Computed values

When BeCN2 (I-4m2) is calculated with rev-vdW-DF2, the atomic volume is 9.5 Å^3/atom.

When InGaS3 (R3m) is calculated with r²SCAN+rVV10, the atomic volume is 22.0 Å^3/atom.

When Cs3NaTiO4 (P2_13) is calculated with r2SCAN, the atomic volume is 24.4 Å^3/atom.

We ran r2SCAN on Na2Sm2Hg2Tl3 (P-3m1) and found that its atomic volume is 26.6 Å^3/atom.

When TaWN2 (P-6m2) is calculated with r2SCAN, the atomic volume is 10.5 Å^3/atom.

Experimentally, CaPtGe (Pnma) has a volume of 19.59 Å³/atom (diffraction). We ran PBEsol on CaPtGe (I41md) and found that its atomic volume is 21.6 Å^3/atom.

When SrICl (Pnma) is calculated with r²SCAN+rVV10, the atomic volume is 30.6 Å^3/atom.

When Li2CoRhO4 (R-3m) is calculated with PBEsol, the atomic volume is 8.6 Å^3/atom.

When Mg2Cd3O (R-3m) (no spin) is calculated with r2SCAN, the atomic volume is 17.3 Å^3/atom.

When Ca2AsH (Cmcm) is calculated with HSE06, the atomic volume is 21.2 Å^3/atom.

When Mg3Ga4Se6S3 (P-3m1) is calculated with r²SCAN+rVV10, the atomic volume is 22.4 Å^3/atom.

In the lab, Na3Sc(BO3)2 (P21/c) shows a volume of 11.13 Å³/atom (153 K, diffraction). We ran r2SCAN on Na3Sc(BO3)2 (P2_1/c) and found that its atomic volume is 11.0 Å^3/atom.

We ran r²SCAN+rVV10 on NiBi6Br (C2/m) (NSP calculation) and found that its atomic volume is 31.8 Å^3/atom.

In the lab, AgAlSe2 (I-42d) shows a volume of 23.83 Å³/atom (diffraction). We ran r2SCAN on AgAlSe2 (P-4m2) and found that its atomic volume is 24.6 Å^3/atom.

When Nb8MoC8 (P-31m) is calculated with PBEsol, the atomic volume is 11.5 Å^3/atom.

When Li3Ca2MgAs3 (R3m) is calculated with r²SCAN+rVV10, the atomic volume is 20.1 Å^3/atom.

When KCu2S2 (P4_2/m) is calculated with r²SCAN+rVV10, the atomic volume is 24.5 Å^3/atom.

We ran r²SCAN+U on AgMnIO6 (R3) and found that its atomic volume is 13.5 Å^3/atom.

Measurements on SmSF (P4/nmm) find a volume of 17.29 Å³/atom (diffraction). When SmSF (P4/nmm) is calculated with r2SCAN, the atomic volume is 17.3 Å^3/atom.

When CsSc2In3Te8 (C2/m) is calculated with r²SCAN+rVV10, the atomic volume is 33.6 Å^3/atom.

We ran r2SCAN on BiHfSbO6 (P312) and found that its atomic volume is 13.8 Å^3/atom.

In experiments on Ca2SnO4 (Pbam), the volume is 13.02 Å³/atom (diffraction). We ran HSE06 on Ca2SnO4 (Pbam) and found that its atomic volume is 13.0 Å^3/atom.

We ran r²SCAN+rVV10 on LaRhSe (F-43m) and found that its atomic volume is 22.8 Å^3/atom.

When KW2O6 (P4/m) is calculated with r2SCAN, the atomic volume is 12.9 Å^3/atom.